First-principles data

* Ta3WAl12 (space group Immm), +3% biaxial strain in the (001) plane: r2SCAN meta-GGA volume 16.2 Å³/atom
* HgBe2Se3 (space group Cc): r2SCAN meta-GGA volume 20.6 Å³/atom
* Cd2TeSO8 (space group P-4m2), at 1 GPa: SOGGA (remark: doubtful: the cell may not be fully relaxed) volume 26.6 Å³/atom
* Pt8Cu3AgGa4 (space group Immm), at 10 GPa: DFT (PBEsol) volume 13.6 Å³/atom
* Ag2SiSSe2 (space group Cmc21): PET-OMAD-S (machine-learned potential) volume 22.5 Å³/atom
* Ni4IrW (space group F-43m), -0.5% biaxial strain in the (001) plane: MACE-MPA-0 (machine-learned potential) volume 12.0 Å³/atom
* sulfur (S) (space group C2/c), at 6 GPa: r2SCAN+D3(BJ) volume 19.4 Å³/atom [lab value: S (C2/c) at ambient pressure: volume 24.55 Å³/atom (163 K, diffraction)]
* HgPb3Se4 (space group P1): r2SCAN meta-GGA volume 29.2 Å³/atom
* SnZrTe4 (space group Cmc21), +1.5% uniaxial strain along [010]: HSE06+D3 volume 32.3 Å³/atom
* MgCd3S2Se2 (space group Cmmm), -0.5% uniaxial strain along [010]: MACE-MPA-0 (machine-learned potential) volume 21.7 Å³/atom
* Cu6Pd2AuPt3 (space group I4mm): PET-OMat-S (machine-learned potential) volume 13.9 Å³/atom
* CdIn2CaCl6 (space group R3): PET-OMAD-S (machine-learned potential) volume 27.9 Å³/atom
* V5MoFe4 (space group P4/mmm): r2SCAN meta-GGA (remark: doubtful) volume 13.1 Å³/atom
* Ni3Ga (space group I4/mmm), -0.75% uniaxial strain along [110]: PET-MAD-S 1.6 (machine-learned potential) volume 11.0 Å³/atom
* InSrBa2O (space group P4/mmm): DFT-LDA volume 29.2 Å³/atom
* Cu2HPSe4 (space group P1): PET-OMat-S (machine-learned potential) volume 20.2 Å³/atom
* ZrSc4S (space group C2/c), at 0.5 GPa: BEEF-vdW volume 22.7 Å³/atom
* chalcopyrite zinc germanium arsenide, +1.6% uniaxial strain along [100]: MACE-MPA-0 (machine-learned potential) volume 23.5 Å³/atom [lab value: unstrained ZnGeAs2 (I-42d): volume 22.40 Å³/atom (diffraction)]
* KRuBi2O6 (space group R3), -2.4% biaxial strain in the (0001) plane: PET-OMat-S (machine-learned potential) volume 15.6 Å³/atom
* Ge4SSe2Te (space group P4mm): DFT-LDA volume 22.6 Å³/atom
* Li3Mg4Ge (space group R-3m): DFT (PBEsol) volume 18.8 Å³/atom
* In3Sr7O2 (space group Cmmm), -2% uniaxial strain along [100]: DFT (PBEsol) volume 27.5 Å³/atom
* ZrSi2-type hafnium digermanide, -1.5% uniaxial strain along [100]: PET-OMAD-S (machine-learned potential) volume 17.3 Å³/atom [lab value: unstrained HfGe2 (Cmcm): volume 18.03 Å³/atom (diffraction)]
* Al2TeSe (space group P3m1): PBEsol+D3 volume 26.9 Å³/atom
* AlGa6Hg (space group P4/mmm), at 10 GPa: MS2 volume 16.2 Å³/atom
* Cu4ZrSnS6 (space group Cm): DFT (PBEsol) volume 19.5 Å³/atom
* AgIn5 (space group I4/mcm), at 3 GPa: SevenNet-l3i5 (machine-learned potential) volume 24.4 Å³/atom
* C7H4Br2Se (space group P21/m): rVV10 volume 14.2 Å³/atom
* SnCaSb2O8 (space group C2/m): SevenNet-l3i5+D3(BJ) (machine-learned potential) volume 12.7 Å³/atom
* CuIr3Hf2Si4 (space group P-4m2): HSE06 hybrid DFT volume 15.3 Å³/atom
* Cu4Ni (space group I4/mmm): EAM (force field) volume 11.7 Å³/atom
* Ni2BeSi (space group P4/mmm): vdW-DF2 volume 10.7 Å³/atom